First-principles data

We ran GGA-PBEsol on FeB-type HfSi ((100) plane strained biaxially by -1.2%) and found that its V/N is 16.5 Å3/atom. Experiment gives unstrained HfSi (Pnma) a volume of 16.97 Å³/atom (diffraction). When Mo₂SeTe₃ in No. 156 is calculated with optB88-vdW, the V/N is 25.4 Å3/atom. When HfTi3CN3 in Amm2 is calculated with PET-OMat-S (machine-learned potential), the V/N is 10.3 Å3/atom. When HfSi2O6 in C222 (-0.8% biaxial strain in the (100) plane) is calculated with WC, the V/N is 16.8 Å3/atom. When Mo₂As₂O in No. 166 is calculated with PET-MAD-S 1.6 (machine-learned potential), the V/N is 19.9 Å3/atom. We ran rev-vdW-DF2 on GeSnC2 in R3m and found that its V/N is 14.2 Å3/atom. We ran GGA-PBEsol on PtCoTi₂Zr₂ in No. 12 ((100) plane strained biaxially by -1%) and found that its V/N is 16.4 Å3/atom. We ran PET-MAD-S 1.6 (machine-learned potential) on Ti₃HfO₈ in No. 12 (ε_[010] = -3%, uniaxial) and found that its V/N is 10.8 Å3/atom. We ran SevenNet-l3i5 (machine-learned potential) on PtNi3GeSi3 in Pm and found that its V/N is 13.3 Å3/atom. When InNi₂Sb in No. 31 (ε_[001] = -4.5%, uniaxial) is calculated with CHGNet 0.3.0 (machine-learned potential), the V/N is 16.8 Å3/atom. We ran LDA on CdCl₂ in No. 225 and found that its V/N is 21.4 Å3/atom. Experiment gives CdCl2 (R-3m) a volume of 24.94 Å³/atom (diffraction). When B2 ZnY in No. 221 (P = 2 GPa) is calculated with PET-OMat-S (machine-learned potential), the V/N is 22.2 Å3/atom. Experimentally, ZnY (Pm-3m) at ambient pressure has a volume of 22.56 Å³/atom (diffraction). We ran LDA on tetragonal BaTiO3 in P4mm (+3% biaxial strain in the (100) plane) and found that its V/N is 12.8 Å3/atom. As measured, unstrained BaTiO3 (P4mm) has a volume of 12.86 Å³/atom (diffraction). We ran GGA-PBEsol on AlAsS₄ in No. 65 and found that its V/N is 19.0 Å3/atom. We ran GGA-PBE on Zn₂SiO₄-II ((001) plane strained biaxially by -1%) and found that its V/N is 11.7 Å3/atom. Measurements on unstrained Zn2SiO4 (R-3) find a volume of 12.52 Å³/atom (diffraction). We ran PET-OMat-S (machine-learned potential) on CuCoMn₂Sb₂ in No. 160 and found that its V/N is 17.6 Å3/atom. When HfSiO₄ in No. 36 is calculated with GGA-PBEsol, the V/N is 23.0 Å3/atom. Measurements on HfSiO4 (I41/amd) find a volume of 10.73 Å³/atom (diffraction). We ran PET-OMat-S (machine-learned potential) on RhHfGe in No. 189 (P = 4 GPa) and found that its V/N is 16.2 Å3/atom. When InGa2Sb2As in Imm2 is calculated with GGA-PBEsol, the V/N is 28.5 Å3/atom. When Zr₃HfO₈ in No. 47 is calculated with optB88-vdW, the V/N is 11.2 Å3/atom. We ran CHGNet 0.3.0 (machine-learned potential) on TaSbV₂O₁₀ in No. 6 and found that its V/N is 13.4 Å3/atom. When m-ZrO₂ (ε_[001] = +2%, uniaxial) is calculated with SevenNet-0 (machine-learned potential), the V/N is 12.4 Å3/atom. When unstrained ZrO2 (P21/c) is measured, the volume is 11.72 Å³/atom (diffraction). When Ni₂KF₇ in No. 65 is calculated with PBE+U, the V/N is 12.4 Å3/atom. When Ni2VSi in Pmm2 is calculated with PET-OMat-S (machine-learned potential), the V/N is 11.6 Å3/atom. When Fe2AlB2 in Cmmm (+0.5% biaxial strain in the (100) plane) is calculated with SevenNet-l3i5 (machine-learned potential), the V/N is 9.3 Å3/atom. When unstrained Fe2AlB2 (Cmmm) is measured, the volume is 9.28 Å³/atom (diffraction). We ran GGA-PBEsol on Ge₅SiN₈ in No. 166 ((0001) plane strained biaxially by +2%) and found that its V/N is 10.0 Å3/atom. We ran PET-OMAD-S (machine-learned potential) on Ge3Si3N8 in R-3m (+2.4% uniaxial strain along [0001]) and found that its V/N is 9.2 Å3/atom. We ran r2SCAN+rVV10 on t-Se ((0001) plane strained biaxially by -1.2%) and found that its V/N is 26.3 Å3/atom. As measured, unstrained Se (P3121) has a volume of 27.26 Å³/atom (diffraction). When PtSeTe in P3m1 is calculated with optB88-vdW, the V/N is 24.0 Å3/atom. When ScCu2GaO4 in P-3m1 (at 3 GPa) is calculated with GGA-PBE, the V/N is 12.1 Å3/atom. When δ′-NbN (starting from the NiAs-type structure) is calculated with r²SCAN, the V/N is 10.8 Å3/atom. In the lab, it shows a volume of 10.55 Å³/atom (diffraction). When Sn₃CuAu₂ in No. 8 ((010) plane strained biaxially by -3%) is calculated with r²SCAN, the V/N is 21.0 Å3/atom.